| Formula | Symmetry | Theory | Remark | Volume [Å³ per atom] | experiment |
|---|---|---|---|---|---|
| Al6CrZr | P4/mmm | PET-OMat-S (machine-learned potential) | - | 16.0 | - |
| As6Cu6Hf2Ta | P-31m | optPBE-vdW | - | 17.4 | - |
| Cd2Mg2Sr | I4/mmm | r2SCAN | - | 27.4 | - |
| Fe2GaLa | P6_3/mmc | r2SCAN | doubtful | 19.8 | - |
| CoAu4Ni2Cu | P4mm | PBEsol | - | 13.8 | - |
| CrS | P63/mmc | vdW-DF2 | not the ground state | 16.9 | volume = 14.81 Å³/atom (diffraction) |
| SnGe | P63mc | GFN1-xTB (tight binding) | - | 28.3 | - |
| Al4CoIrRh2 | R-3m | r2SCAN | - | 12.8 | - |